When EuAc3O4Se2 [P3m1] is calculated with r2SCAN, the theoretical density is 7.94 g/cc, the atomisation energy per atom is 6.10 eV per atom and the density of states at the Fermi level is 0.37 per eV per atom.
When Bi2InTe3Cl3 [R-3] is calculated with an optimally tuned hybrid with spin-orbit coupling, the theoretical band gap is 1.50 eV.
We ran r2SCAN on AsSeS [Fdd2] and found that its total magnetic moment per atom is 0.00 μ_B/atom.
When ThIr2P2 [P4/nmm] is calculated with PBEsol, the B0 is 223 GPa, the G is 82 GPa and the Young modulus is 219 GPa.
We ran PBEsol+DMFT at 600 K with U = 7.5 eV on tetragonal rutile VO2 (u: 7.5, double counting: following, kelvin: 600) and found that its magnetic-ion contribution to the states at the poorer edge of the DMFT gap (0 if there is no gap or a wide band sets it) is 0.0 %.
When CaPm2Al2O7 [I4/mmm] is calculated with r2SCAN, the theoretical density is 6.09 g/cc and the formation energy with respect to competing phases is 22 meV per atom.
When Co2Al3F15 [P2/m] is calculated with r2SCAN+U, the theoretical density is 3.13 g/cc and the formation energy with respect to competing phases is 33 meV per atom.
We ran r2SCAN on TlCr3Se5 [C2/m] and found that its mean atomic volume is 22.4 Å³ per atom.
Experiment gives YOCl (P4/nmm) a volume of 16.75 Å³/atom (diffraction). When tetragonal YOCl is calculated with r2SCAN, the mean atomic volume is 16.9 Å³ per atom.
Experiment gives Fe3ZnN (Pm-3m) a saturation moment per atom of 0.9576 μB (5 K, magnetometry). We ran r2SCAN on Fe3ZnN [R-3m] (remark: the magnetic order is undecided) and found that its maximum on-site magnetic moment is 2.38 μ_B, its μ0M is 0.00 T, its magnitude of the spin polarisation P at the Fermi energy is 0.0 % and its ferromagnetic stabilization energy relative to the lowest competing magnetic order is -3 meV per magnetic atom.
When ZrIrAl [P-62m] is calculated with r2SCAN, the mean atomic volume is 17.3 Å³ per atom.
When KAuO2 [C2/c] is calculated with HSE06, the theoretical smallest valence-to-conduction band separation at the same k-point is 3.71 eV.
When LuAlO3 (Pnma) is measured, the density is 8.34 g/cm³ (perovskite, single crystal). When orthorhombic LuAlO3 is calculated with r2SCAN, the theoretical density is 8.37 g/cc, the formation energy with respect to competing phases is 8 meV per atom and the atomisation energy per atom is 6.90 eV per atom.
When H2MoO4 (phase not stated) is measured, the density is 3.112 g/cm³. When MoO3·H2O [Cm] is calculated with r2SCAN+U+rVV10, the theoretical density is 3.58 g/cc and the formation energy with respect to competing phases is 24 meV per atom.
We ran PBE on Ca2EuNi3Si3 [P-62m] and found that its formation energy per atom is -0.52 eV per atom.
When BiPdO2Br [Cmcm] is calculated with r2SCANh, the mean atomic volume is 18.6 Å³ per atom.